First-principles data

vdW-DF3-opt1 gives Al3CuRh2 (P4/mmm, tetragonal) a volume per atom of 13.1 Å3/atom.

PET-MAD-S 1.6+D3(BJ) (machine-learned potential) gives InSH (Pm) (remark: doubtful) a volume per atom of 21.7 Å3/atom.

SevenNet-0 (machine-learned potential) predicts that MnPt3 (P4/mmm, tetragonal) (under biaxial strain of +0.8% in the (001) plane) has a volume per atom of 14.1 Å3/atom. Measurements on unstrained MnPt3 (Pm-3m) find a volume of 14.83 Å³/atom (diffraction).

HISS gives ZrRhGa (Pnma) a volume per atom of 16.8 Å3/atom.

DFT-r2SCAN gives Co2Ge3Hf3W (Amm2, orthorhombic) a volume per atom of 15.6 Å3/atom.

DFT-PBEsol gives Bi2Cu2O7 (C2/m, monoclinic) a volume per atom of 14.6 Å3/atom.

DFT-r2SCAN predicts that La3AuN3 (P4/mmm) (+0.75% uniaxial strain along [100]) has a volume per atom of 18.5 Å3/atom.

DFT-r2SCAN gives FeHfNiSi2 (I-4m2, tetragonal) a volume per atom of 13.2 Å3/atom.

DFT-r2SCAN predicts that MgIr2S6 (Cmmm) has a volume per atom of 18.7 Å3/atom.

MACE-MPA-0 (machine-learned potential) predicts that Fe3Ir (P63/mmc, hexagonal) (under biaxial strain of +1.5% in the (0001) plane) has a volume per atom of 12.8 Å3/atom.

DFT-r2SCAN gives Ta3W3Mo2 (Immm) a volume per atom of 16.5 Å3/atom.

EAM (force field) predicts that AuNi2Pd9 (P4/mmm, tetragonal) has a volume per atom of 14.4 Å3/atom.